{"formula": "CeCoIn5", "sg": "P4/mmm", "xc": "revPBE", "bulk modulus [GPa]": 60, "observed": "bulk modulus = 72.8 GPa"}
{"formula": "NbAu2", "sg": "P6/mmm", "xc": "revPBE", "unit cell dimension a [angstrom]": 4.712, "cell length c [angstrom]": 2.776, "observed": "a = 4.61, c = 2.72 Å (diffraction)"}
{"formula": "ScCu2", "sg": "I4/mmm", "case": "r²SCAN-relaxed geometry", "xc": "RPA", "formation enthalpy [eV/atom]": -0.26}
{"formula": "ScNi2", "sg": "Fd-3m", "xc": "r2SCANh", "net magnetic moment μ [Bohr magnetons per atom]": 0.03}
{"formula": "monoclinic Cu2SnS3", "xc": "r2SCAN0", "unit cell dimension a [angstrom]": 6.645, "lattice constant b [angstrom]": 11.526, "cell length c [angstrom]": 6.659, "angle β between lattice vectors a and c [degrees]": 109.42, "observed": "a = 6.66, b = 11.54, c = 6.66 Å (powder, XRD, on the paper's own axes)"}
{"formula": "Fe4O5", "sg": "Cmcm", "xc": "PBE+U", "local spin moment on Fe [Bohr magnetons]": 3.87, "local spin moment on O [Bohr magnetons]": 0.06}
{"formula": "Mn2SiO4", "sg": "Pnma", "xc": "optB86b-vdW", "unit cell dimension a [angstrom]": 10.502, "lattice constant b [angstrom]": 6.252, "cell length c [angstrom]": 4.908, "observed": "a = 10.601 Å (polycrystal, X-ray diffraction, on the paper's own axes)"}
{"formula": "Na2Ti3O7", "sg": "P2_1/m", "xc": "HSE06", "unit cell dimension a [angstrom]": 8.570, "lattice constant b [angstrom]": 3.776, "cell length c [angstrom]": 9.128, "angle β between lattice vectors a and c [degrees]": 101.66}